DFT results

| crystal | symmetry | system | functional | remark | calculated band gap [eV] | expt. |
|---|---|---|---|---|---|---|
| P2 S1 Se1 Te1 | C2/m, monoclinic | - | PBEsol0 | - | 1.47 | - |
| Al2 Ge1 Mg1 O6 | P-3m1, trigonal | keeping the MgAl2SnO6 lattice | r²SCAN+D3(BJ) | - | 0.00 | - |
| TeO3 | R-3c | +2.25% shear strain between [1-100] and [11-20] | TPSSh | - | 2.48 | unstrained TeO3 (VF3-type rhombohedral (phase I, beta-TeO3), R-3c): band gap 3.25 eV (powder) |
| Ba1 O3 Sb1 | C2/m, monoclinic | under uniaxial strain of +2.25% in the [001] direction, other dimensions fixed | mTASK | - | 1.26 | unstrained Ba1 O3 Sb1 (breathing-distorted cubic perovskite, Fm-3m): smallest direct gap 2.54 eV (powder, 300 K, diffuse reflectance spectroscopy) |
| Ge5 N8 Sn1 | F-43m, cubic | - | DFT-HSE06 | - | 3.16 | - |
| BaP2HfO6 | R-3m | on the lattice of BaB2HfO6 | LC-ωPBE | doubtful: a control may not isolate what it is meant to, or may not be quite as described | 10.25 | - |
| ReRu3Co2 | Amm2 | - | BLYP | - | 0.00 | - |
| In2ZrCl6 | P-31m | at 3 GPa | DFT (LDA) | - | 1.57 | - |
| Mo2TaNbAs6 | Cm | at 6 GPa | DFT-r2SCAN | - | 0.00 | - |
| Ti2ZrMoS8 | P2/m | -1.5% uniaxial strain along [100] | r²SCAN+rVV10 | - | 0.00 | - |
| As2 Ba3 N1 | P-62m, hexagonal | - | DFT-HSE06 | - | 0.86 | - |
| Ca1 Sr4 Zn1 | P4/mmm, tetragonal | ε_biax = -1.2% in the (001) plane | optPBE-vdW | - | 0.00 | - |
| C22H18O2 | P-1, triclinic | under 1 GPa | DFT (LDA) | - | 1.84 | - |
| Al1 P1 Rb1 | C2/m, monoclinic | - | MN12-SX | - | 1.57 | - |
| Cu2 Sn1 Te3 | Imm2, orthorhombic | under 2 GPa | DFT-HSE06 | doubtful | 0.30 | - |
| Pt2 Se3 | R-3m, rhombohedral | - | r²SCAN+D3(BJ) | - | 0.00 | - |